Within r2SCAN+D3(BJ), C<sub>8</sub>O<sub>4</sub>S<sub>2</sub> (Pca2<sub>1</sub>) is found to have an atomic volume of 14.1 Å³/atom. Experimentally, C8O4S2 (Pca21) has a volume of 14.67 Å³/atom (diffraction).
MgFePd6 (Cmmm) was studied in DFT (PBEsol), where its near-Fermi-level density of states (DOS, window half-width ≈ 0.4 eV) equals 0.896 states/eV per atom, its electron spin polarization in an energy window around E<sub>F</sub> equals -22.35 %, its maximum site-projected spin moment equals 3.231 μ_B and its relative energy vs. I4mm ordering equals 0.299 meV atom⁻¹.
Al<sub>9</sub>PdAg<sub>5</sub> (R3) was studied in DFT (r2SCAN), where its atomic volume equals 17.3 Å³/atom.
C<sub>12</sub>H<sub>4</sub>I<sub>4</sub>Se<sub>2</sub>S<sub>4</sub> (P-1) (pressure: 2 GPa) was studied in r2SCAN+rVV10, where its first-shell S bond distance (max.) equals 1.717 Å and its relative volume variation equals -8.547 %.
Nb<sub>2</sub>PdS<sub>6</sub> (C2/m) (pressure: 0.5 GPa) was studied in rVV10, where its atomic volume equals 19.7 Å³/atom.
Ga<sub>3</sub>Co<sub>4</sub>Hf (I4/mmm) was studied in PET-OMat-S (machine-learned potential), where its formation energy from the elements equals -0.37 eV atom⁻¹.
Within hybrid DFT (HSE06), Hg<sub>2</sub>MgTe<sub>3</sub> (P-3m1) is found to have a near-Fermi-level density of states (DOS, window half-width ≈ 0.2 eV) of 0.414 states/eV per atom.
Within hybrid DFT (HSE06), LuK<sub>3</sub>H<sub>2</sub>F<sub>4</sub> (C2/m) is found to have a computed lowest direct band-gap energy E<sub>dir</sub> of 5.601 eV.
Within OFR2, Ga<sub>4</sub>Cu<sub>4</sub>La<sub>3</sub> (I-43m) is found to have a near-Fermi-level density of states (DOS, window half-width ≈ 0.4 eV) of 0.487 states/eV per atom.
V<sub>5</sub>Te<sub>4</sub> (I4/m) was studied in BEEF-vdW (remark: doubtful), where its magnetic moment equals 0.90 μB per atom.
VOBr<sub>3</sub> (Aem2) was studied in HSE06+D3(BJ), where its computed lowest direct band-gap energy E<sub>dir</sub> equals 3.079 eV.
Zn<sub>2</sub>ScSbO<sub>6</sub> (R3) was studied in DFT (PBEsol), where its bulk modulus K equals 184 GPa.
C<sub>12</sub>H<sub>10</sub>N<sub>2</sub>Te<sub>2</sub> (P1) (pressure: 4.5 GPa) was studied in r2SCAN+D3(BJ), where its atomic volume equals 9.7 Å³/atom.
Within hybrid DFT (HSE06), Mg3Al2P4 (C2/c) (at 3 GPa) is found to have a computed band gap E<sub>g</sub> of 1.89 eV.
Within DFT (r2SCAN), scheelite-type LuVO4 (I41/a) (+2.4% uniaxial strain along [100], other dimensions held) is found to have a mean nearest-neighbor separation of 1.833 Å, a d<sub>min</sub>(O–first shell) of 1.732 Å and a first-shell O bond distance (max.) of 1.738 Å.
Within MACE-MPA-0 (machine-learned potential), Ni2CuIn4 (R-3m) (on the lattice of Ni2CuSn4) is found to have an elastic stiffness constant C<sub>44</sub> of 33.14 GPa, an isotropic Poisson ratio (VRH) of 0.350, a longitudinal wave velocity of the polycrystalline aggregate of 3.640 km/s, a transverse sound velocity v<sub>t</sub> of the polycrystalline aggregate of 1.751 km/s and a Debye temperature Θ<sub>D</sub> from the average sound velocity of 218.2 K.
Within BEEF-vdW, Y<sub>2</sub>CN<sub>2</sub>O<sub>2</sub> (P6<sub>3</sub>/mmc) is found to have a formation energy from the elements of -2.26 eV atom⁻¹.
GaCoFeRu (P4<sub>2</sub>/mmc) was studied in MACE-MPA-0 (machine-learned potential), where its atomic volume equals 12.8 Å³/atom.
V<sub>6</sub>TaZr (Amm2) was studied in MACE-MPA-0 (machine-learned potential), where its bulk modulus K equals 132 GPa.
cadmium(II) sulfide (CdS) (P6<sub>3</sub>mc) (initial structure: P63mc) was studied in DFT (PBEsol) (remark: doubtful), where its static k value equals 9.7. In experiments on CdS (hexagonal, P63mc), the static permittivity is 8.9 (single crystal).
C<sub>8</sub>H<sub>6</sub>Te<sub>2</sub> (P2<sub>1</sub>/c) was studied in DFT-LDA, where its computed band gap E<sub>g</sub> equals 1.97 eV.
Al<sub>5</sub>As<sub>4</sub>Sb (R-3m) was studied in DFT (PBEsol), where its atomic volume equals 19.1 Å³/atom.
Within PET-OMAD-S+D3(BJ) (machine-learned potential), ScKSe<sub>2</sub> (P3m1) (remark: doubtful: the cell is unstable against strain in DFT) is found to have an elastic stiffness constant C<sub>11</sub> of 67.20 GPa, an elastic stiffness constant C<sub>12</sub> of 25.85 GPa, an elastic stiffness constant C<sub>13</sub> of 25.40 GPa, an elastic stiffness constant C<sub>33</sub> of 102.8 GPa and an elastic stiffness constant C<sub>44</sub> of -32.19 GPa.
Within optB88-vdW, perovskite cadmium titanium oxide (Pnma) (uniaxial [001] strain of +1.6%) (remark: doubtful: the result may have an error that comes from the set-up or the analysis) is found to have a CBM effective mass of 0.76 m₀.
CrMnNb<sub>4</sub>B<sub>4</sub> (P4/m) was studied in MACE-MPA-0 (machine-learned potential), where its G<sub>H</sub> equals 170.0 GPa, its Young's modulus (Voigt–Reuss–Hill average) equals 427.4 GPa, its elastic stiffness constant C<sub>11</sub> equals 477.2 GPa, its elastic stiffness constant C<sub>12</sub> equals 174.9 GPa, its elastic stiffness constant C<sub>13</sub> equals 213.8 GPa and its elastic stiffness constant C<sub>33</sub> equals 477.2 GPa.
LiHfRhSn (F-43m) was studied in DFT (PBEsol), where its CBM effective mass equals 2.54 m₀.
SnPt<sub>6</sub>Nb (P4/mmm) was studied in TM, where its near-Fermi-level density of states (DOS, window half-width ≈ 0.2 eV) equals 0.641 states/eV per atom.
Within MACE-MPA-0 (machine-learned potential), CoZnC<sub>4</sub>N<sub>4</sub>Se<sub>4</sub> (I-4) (remark: without LO-TO splitting) is found to have a maximum zone-center phonon frequency (no LO-TO splitting) of 2140 1/cm.
MoSiO2 (P3m1) (at 1 GPa) was studied in r2SCAN+rVV10, where its length of lattice vector a equals 2.735 Å, its unit-cell edge length c equals 7.008 Å, its theoretical density equals 5.708 g/cm^3, its mean nearest-neighbor separation equals 1.887 Å, its d<sub>min</sub>(Si–first shell) equals 1.719 Å and its first-shell Si bond distance (max.) equals 1.719 Å.
Within revTPSS, Zr<sub>3</sub>N<sub>2</sub> (R-3c) is found to have a near-Fermi-level density of states (DOS, window half-width ≈ 0.2 eV) of 0.444 states/eV per atom.
Within PET-OMat-S (machine-learned potential), Ga<sub>5</sub>IrNb (P4/mmm) (pressure: 15 GPa) is found to have an atomic volume of 15.3 Å³/atom.
Within N12, Cd<sub>3</sub>MgO<sub>4</sub> (Cmmm) (Immm-ordered) is found to have a relative energy vs. Cmmm ordering of -0.052 meV atom⁻¹.